Computed values

HSE06 gives cristobalite-type germania in P41212 (-1% (100) biaxial strain) a computed band gap of 5.46 eV. When unstrained GeO2 (rutile, P42/mnm) is measured, the band gap is 4.6 eV (single crystal, spectroscopic ellipsometry).